{"formula": "Sb2STe2", "sg": "R3m", "case": "two-dimensional structure, layer count 2", "xc": "LDA", "remark": "doubtful", "electron affinity [eV]": 5.64}
{"formula": "(010) GeSi2N4 surface", "sg": "P21/m", "case": "d_slab = 5.9 Å", "xc": "PBE", "electron affinity [eV]": 4.67}
{"formula": "InGa4P5", "sg": "Cm", "case": "(010) surface, 7.8 Å film", "xc": "optB88-vdW", "electron affinity [eV]": 4.24}
{"formula": "CdTe", "case": "slab model of the (110) surface, roughly 9 Å in thickness, outermost Te sites occupied by Se", "xc": "r²SCAN", "electron affinity [eV]": 4.13}
{"formula": "ordered AsSbSe0.5Te0.5S2", "case": "two-dimensional structure", "xc": "HSE06@PBE", "remark": "doubtful", "electron affinity [eV]": 4.61}
{"formula": "(11-20) wurtzite GaN surface", "case": "d_slab = 14.3 Å", "xc": "PBEsol", "electron affinity [eV]": 4.12, "measured": "GaN (P63mc): electron affinity = 4.1 eV"}
{"formula": "(11-20) CdBe4S3Se2 surface", "sg": "R3m", "case": "d_slab = 5.4 Å", "xc": "r2SCAN+D4", "electron affinity [eV]": 3.49}
{"formula": "(010) ferroelectric NaNO2 surface", "case": "d_slab = 13.5 Å", "xc": "r²SCAN", "electron affinity [eV]": 4.32}
{"formula": "zinc-blende GaSb", "sg": "F-43m", "case": "(110) surface, 8.6 Å film", "xc": "HSE06", "electron affinity [eV]": 3.72, "measured": "electron affinity = 4.06 eV (single crystal, (110) face, photoelectric threshold minus gap)"}
{"formula": "Ag2CO3", "sg": "P21/m", "case": "(001) surface, 15.0 Å film", "xc": "HSE06@PBE", "electron affinity [eV]": 5.15}
{"formula": "PtS2", "sg": "P-3m1", "case": "sheet, 1 layer", "xc": "r²SCAN", "electron affinity [eV]": 4.61}
{"formula": "alpha-GeSe", "sg": "Pnma", "case": "sheet, 2 layers", "xc": "rev-vdW-DF2", "electron affinity [eV]": 3.72, "measured": "GeSe (Pnma): electron affinity = 4.27 eV (ionisation energy less the band gap)"}
{"formula": "(11-20) ordered Al0.75In0.25As0.25Sb0.75 surface", "sg": "R3m", "case": "d_slab = 4.3 Å", "xc": "rev-vdW-DF2", "electron affinity [eV]": 3.47}
{"formula": "SnSe2", "case": "two-dimensional structure", "xc": "r2SCAN+D3(BJ)-ATM", "electron affinity [eV]": 5.21}
{"formula": "(11-20) ordered In0.2Al0.8P surface", "sg": "R3m", "case": "d_slab = 5.9 Å", "xc": "PBE+D3(BJ)", "electron affinity [eV]": 5.21}
{"formula": "BiSbTe3", "sg": "P2/m", "case": "sheet, 1 layer", "xc": "r2SCAN+D4", "electron affinity [eV]": 4.26}
{"formula": "rhombohedral Bi2Se3", "case": "two-dimensional structure, layer count 2", "xc": "PBE+rVV10L", "electron affinity [eV]": 5.12}
{"formula": "Ba3GaN3", "case": "slab model of the (0001) surface, approximately 8 Å thick, indexed in the ordered unit cell, with In on the outermost Ga sites", "xc": "r²SCAN", "electron affinity [eV]": 2.19}
{"formula": "Hf2TiSe6", "sg": "C2/m", "case": "two-dimensional structure, layer count 2", "xc": "optB88-vdW", "electron affinity [eV]": 5.51}
{"formula": "(11-20) ordered ZnSe0.5S0.5 surface", "sg": "P3m1", "case": "d_slab = 7.8 Å", "xc": "r²SCAN", "electron affinity [eV]": 3.34}
{"formula": "(11-20) ordered Sc0.75Al0.25N surface", "sg": "R-3m", "case": "d_slab = 6.2 Å", "xc": "HSE06", "electron affinity [eV]": 1.98}
{"formula": "(100) orthorhombic ZnGeN2 surface", "case": "d_slab = 13.8 Å", "xc": "PBE+D3(BJ)", "electron affinity [eV]": 4.45}
{"formula": "(11-20) Mg2AsI surface", "sg": "P3m1", "case": "d_slab = 8.2 Å", "xc": "PBEsol", "electron affinity [eV]": 3.71}
{"formula": "3R-WS2", "sg": "R3m", "case": "two-dimensional structure, layer count 2", "xc": "PBE0", "remark": "doubtful", "electron affinity [eV]": 3.33}
{"formula": "TiO2", "sg": "Pnma", "case": "(010) surface, 5.7 Å film", "xc": "HSE06", "electron affinity [eV]": 3.89, "measured": "TiO2 (rutile, P42/mnm): electron affinity = 4 eV (single crystal, derived from Au barrier height, assuming effective mass 9 m0, Au Schottky barrier)"}
{"formula": "SiO2", "case": "slab model of the (001) surface, slab thickness of about 9 Å", "xc": "PBE+D4", "electron affinity [eV]": 4.62}
{"formula": "ZnCl2", "sg": "P42/nmc", "case": "sheet, 5 layers", "xc": "vdW-DF-cx", "electron affinity [eV]": 3.75}
{"formula": "AlBN2", "case": "slab model of the (11-20) surface, ~7 Å thick ({110} of the parent cubic lattice), outermost Al replaced by Sc", "xc": "HSE03", "electron affinity [eV]": 1.35}
{"formula": "(11-20) ScZnInO4 surface", "sg": "R3m", "case": "d_slab = 5.2 Å", "xc": "LDA", "electron affinity [eV]": 4.24}
{"formula": "Si2GeSn", "sg": "Pmma", "case": "(100) surface, 6.0 Å film, hydrogen-capped", "xc": "PBE", "electron affinity [eV]": 3.69}
{"formula": "(100) MgO surface", "sg": "P42/mnm", "case": "d_slab = 11.1 Å", "xc": "r2SCAN+D4", "electron affinity [eV]": 2.18, "measured": "MgO (Fm-3m): electron affinity = 1 eV"}
{"formula": "YInTeSe", "sg": "R3m", "case": "(11-20) surface, 6.3 Å film", "xc": "LDA", "electron affinity [eV]": 3.35}